{"compound": "burnt lime (CaO)", "space_group": "#194", "system": "(0001) in-plane biaxial strain of -0.75%", "method": "HISS", "theoretical smallest direct gap [eV]": 6.021, "measured": "unstrained CaO (NaCl type, Fm-3m): smallest direct gap = 6.88 eV (single crystal, 2 K, direct gap at X point)"}
{"compound": "wolframite-type magnesium wolframate", "method": "WC", "theoretical smallest direct gap [eV]": 3.479, "measured": "band gap = 4.06 eV (wolframite, monoclinic)"}
{"compound": "V₂Ag₂MgBaO₈", "space_group": "#147", "system": "uniaxially strained by +2.25% along [11̄00]", "method": "HSE06", "theoretical smallest direct gap [eV]": 4.638, "energy relative to the unstrained structure [meV atom⁻¹]": 2.070, "applied uniaxial stress (σ > 0 for tension) [GPa]": 2.157}
{"compound": "lithium tetrathioantimonate (Li₃SbS₄)", "space_group": "#215", "system": "(001) in-plane biaxial strain of +0.5%", "method": "HSE06", "theoretical smallest direct gap [eV]": 2.451}
{"compound": "2H-molybdenum(IV) telluride", "space_group": "#194", "system": "uniaxially strained by +0.75% along [11̄00]", "method": "HSE12s", "theoretical smallest direct gap [eV]": 1.259, "measured": "unstrained MoTe2 (P63/mmc): smallest direct gap = 1.03 eV (room-temperature photoluminescence)"}
{"compound": "Bi₂RbNaS₄", "space_group": "#5", "method": "r2SCAN+rVV10", "theoretical smallest direct gap [eV]": 1.941}
{"compound": "Li₆AsP", "space_group": "#187", "method": "PBEsol", "theoretical smallest direct gap [eV]": 2.036}
{"compound": "AuKS", "space_group": "#63", "method": "evGW0@PBEsol", "theoretical smallest direct gap [eV]": 3.534}
{"compound": "CaHfGeO5", "space_group": "C2/c", "system": "+3% biaxial strain in the (001) plane, other dimensions held", "method": "r²SCAN", "theoretical smallest direct gap [eV]": 4.217}
{"compound": "SnCu₂MgS₄", "space_group": "#111", "method": "r²SCAN", "theoretical smallest direct gap [eV]": 0.443, "measured": "SnCu2MgS4 (I-42m): band gap = 1.6 eV"}
{"compound": "lunar caustic (AgNO₃)", "space_group": "#167", "system": "sheared by +4.5% between the [0001] and [112̄0] axes", "method": "r2SCAN+D4", "theoretical smallest direct gap [eV]": 2.148}
{"compound": "CuK₄RbO₂Te", "space_group": "#123", "method": "DD-r2SCANH", "theoretical smallest direct gap [eV]": 3.939}
{"compound": "BaTiNb2O8", "space_group": "C2/m", "method": "HSE06", "theoretical smallest direct gap [eV]": 4.638}
{"compound": "half-Heusler titanium cobalt antimonide", "method": "PBE0", "theoretical smallest direct gap [eV]": 3.293}
{"compound": "Al₂InPAs₂", "space_group": "#119", "system": "pressurized to 2 GPa", "method": "HSE06", "theoretical smallest direct gap [eV]": 2.098}
{"compound": "WK₂O₂F₄", "space_group": "#12", "method": "r2SCAN0+SOC", "theoretical smallest direct gap [eV]": 5.337}
{"compound": "r-boron monosulfide", "method": "PBE0", "theoretical smallest direct gap [eV]": 5.022}
{"compound": "In₂TeSe", "space_group": "#160", "method": "HSE06+D3(BJ)", "theoretical smallest direct gap [eV]": 0.791}
{"compound": "PtSnTiS₆", "space_group": "#146", "method": "r2SCAN0", "theoretical smallest direct gap [eV]": 2.706}
{"compound": "Mg2Cd3S5", "space_group": "R3m", "system": "at 0.5 GPa", "method": "DD-r2SCANH", "theoretical smallest direct gap [eV]": 3.443}
{"compound": "Zn2HgSTe2", "space_group": "Imm2", "method": "HSE06", "theoretical smallest direct gap [eV]": 1.080}
{"compound": "h-BN", "space_group": "P63/mmc", "system": "at 2 GPa", "method": "r2SCAN0", "theoretical smallest direct gap [eV]": 6.998, "measured": "BN (hexagonal (layered), P63/mmc): smallest direct gap = 6.42 eV (film, 300 K, photocurrent excitation spectroscopy)"}
{"compound": "Sr2InTaO6", "space_group": "C2/m", "method": "TPSSh", "theoretical smallest direct gap [eV]": 5.113, "measured": "Sr2InTaO6 (P21/c): band gap = 3.84 eV (powder, diffuse reflectance)"}
{"compound": "HgLiBr₃", "space_group": "#12", "method": "HSE06+D3(BJ)", "theoretical smallest direct gap [eV]": 3.027, "hole effective mass mh* harmonically averaged over directions [m_e]": 0.933}
{"compound": "GeSiCSn", "space_group": "Cc", "system": "at 5 GPa", "method": "HSE06", "theoretical smallest direct gap [eV]": 0.430}
{"compound": "AuScO₂", "space_group": "#166", "method": "PBEsol+U", "theoretical smallest direct gap [eV]": 1.970}
{"compound": "Cd2SnO4", "space_group": "Pbam", "system": "-2.4% biaxial strain in the (100) plane", "method": "evGW@r2SCAN", "theoretical smallest direct gap [eV]": 2.200}
{"compound": "Ga₂Se₂Te", "space_group": "#109", "system": "+1% [001] uniaxial strain, lateral dimensions fixed", "method": "HSE06", "theoretical smallest direct gap [eV]": 2.616, "energy relative to the unstrained structure [meV atom⁻¹]": 0.386, "applied uniaxial stress (σ > 0 for tension) [GPa]": 0.416}
{"compound": "LiRb₄H₅", "space_group": "#166", "method": "PBEsol", "theoretical smallest direct gap [eV]": 2.683}
{"compound": "Au₂CaSrP₂", "space_group": "#164", "method": "M05-2X", "theoretical smallest direct gap [eV]": 2.092}
{"compound": "InGa6As5Sb2", "space_group": "Imm2", "method": "HSE06", "theoretical smallest direct gap [eV]": 0.530}
{"compound": "Zr₃S₃SeTe₂", "space_group": "#8", "system": "(001) in-plane biaxial strain of -3%", "method": "HSE06+D3(BJ)", "theoretical smallest direct gap [eV]": 0.588}